Simulation summary

* ReSi (P213): r²SCAN volume per atom 14 Å³/atom [experiment: volume 13.61 Å³/atom (diffraction)]
* UB2 (P6/mmm): GGA-PBE magnetic moment 0.0 μ_B/atom